{"compound": "GeSi2C2Sn", "space_group": "Cm", "system": "(010) surface, 5.2 Å film", "method": "PET-OMAD-S (machine-learned potential)", "surface energy per unit area [J m⁻²]": 1.46}
{"compound": "La2PtAu", "space_group": "Amm2", "system": "Sr substituting for La (next to 3 Au and 4 Pt), 8.33% Sr", "method": "GGA-PBE", "DOS within ~0.4 eV of E_F [states/eV per atom]": 0.783}
{"compound": "MoVSeTe3", "space_group": "P3m1", "system": "P substituting for Te (site 1 of 3), 1 in 12", "method": "r2SCAN+D3(BJ)", "substitution energy [eV]": 0.53}
{"compound": "Ga6BiPO14", "space_group": "R3m", "method": "LDA", "remark": "doubtful: it includes the strain energy of another functional's geometry", "mixing enthalpy with respect to R3m Ga3PO7 and R3m Ga3BiO7 [meV/atom]": 22.06}
{"compound": "tetragonal hafnium(IV) oxide(100)", "system": "5.3 Å film", "method": "SevenNet-l3i5 (machine-learned potential)", "surface energy per unit area [J m⁻²]": 1.69}
{"compound": "NbWMoC3(010)", "space_group": "Amm2", "system": "7.4 Å film", "method": "GGA-PBE", "surface energy per unit area [J m⁻²]": 3.04}
{"compound": "zincblende titanium(IV) carbide(110)", "space_group": "F-43m", "system": "11.6 Å film", "method": "GGA-PBEsol", "surface energy per unit area [J m⁻²]": 2.06, "observed": "TiC (Fm-3m): mean surface energy 1.19 J/m² (face)"}
{"compound": "GeSiCSn", "space_group": "P3m1", "system": "(11-20) surface, 3.7 Å film", "method": "PET-OMat-S (machine-learned potential)", "surface energy per unit area [J m⁻²]": 0.72}
{"compound": "SrAg2Si2", "space_group": "I4/mmm", "system": "neutral silver-on-silicon antisite, 25-atom cell, from the pure elements", "method": "GGA-PBE", "remark": "doubtful: it includes the strain energy of another functional's geometry", "ΔE_f [eV]": 0.87}
{"compound": "CoNi2(0001)", "space_group": "P-3m1", "system": "12.0 Å film", "method": "LDA", "DOS within ~0.2 eV of E_F [states/eV per atom]": 1.313, "spin polarization near the Fermi level [%]": -75.27, "highest spin magnetic moment among all atomic sites [μB]": 1.753}
{"compound": "rocksalt indium mononitride(001)", "system": "11.8 Å film", "method": "rSCAN", "remark": "doubtful", "work function Φ [eV]": 4.47}
{"compound": "InSe (indium(II) selenide)", "space_group": "R3m", "method": "r²SCAN", "calculated VBM–CBM gap [eV]": 0.73, "observed": "band gap 1.25 eV (γ, single crystal, 298 K, PL peak energy, exfoliated multilayer flake about 20 nm thick, photoluminescence)"}
{"compound": "Sc3InN4", "space_group": "C2/m", "system": "aluminum atom occupying an indium lattice site, 1 in 6", "method": "WC", "remark": "doubtful: it includes the strain energy of another functional's geometry", "substitution energy [eV]": -2.58}
{"compound": "Pb3S2Se(001)", "space_group": "Immm", "system": "12.7 Å film", "method": "HSE", "IP [eV]": 4.82}
{"compound": "AuAg", "space_group": "P-6m2", "system": "(11-20) surface, 5.8 Å film", "method": "GGA-PBE", "⟨d_NN⟩ [angstrom]": 2.775, "extent of the slab's atomic coordinates along the surface normal [angstrom]": 4.263, "shortest interatomic contact [angstrom]": 2.714}
{"compound": "TaNbC2", "space_group": "R-3m", "system": "neutral tantalum-on-niobium antisite, 28-atom cell, from the pure elements", "method": "GGA-PBE", "ΔE_f [eV]": -0.06}
{"compound": "Pd4GeSi", "space_group": "P-6", "method": "r²SCAN", "cell parameter a [angstrom]": 6.586, "unit-cell parameter c [angstrom]": 6.990, "crystallographic density D_x [g/cm^3]": 9.986, "⟨d_NN⟩ [angstrom]": 2.497, "avg. distance from Ge to its 9 NNs [angstrom]": 2.629}
{"compound": "R8 Si", "space_group": "R-3", "system": "(11-20) surface, 16.5 Å film, hydrogen-capped", "method": "HSE", "calculated minimum direct energy gap [eV]": 0.901, "observed": "bulk Si (phase not stated): smallest direct gap 3.4 eV (4.2 K, at Γ point)"}
{"compound": "GaAl3(100)", "space_group": "P2_1/m", "system": "19.9 Å film", "method": "GGA-PBE", "surface energy per unit area [J m⁻²]": 0.64}
{"compound": "SnSi5", "space_group": "Imm2", "system": "(010) surface, 5.9 Å film, hydrogen-capped", "method": "LDA", "IP [eV]": 4.42}
{"compound": "tetra-auricupride (AuCu)", "method": "PBE+D3(BJ)", "remark": "doubtful: it includes the strain energy of another functional's geometry", "ΔE_f [eV/atom]": -0.04, "observed": "formation enthalpy -18 kJ/mol (at 320 K, by liquid tin solution calorimetry)"}
{"compound": "Cu2WP2Cl2", "system": "tantalum atom occupying a tungsten lattice site in a sheet, 1 in 4", "method": "PW91", "total magnetic moment per cell [μB]": 0.997, "highest spin magnetic moment among all atomic sites [μB]": 0.142}
{"compound": "TiTa2NbAl12", "space_group": "Pmmm", "method": "GGA-PBEsol", "DOS within ~0.4 eV of E_F [states/eV per atom]": 0.254}
{"compound": "In2TeSe", "space_group": "P3m1", "system": "atomically thin sheet, 1 layer", "method": "r2SCAN+D3(BJ)", "remark": "doubtful", "IP [eV]": 5.91}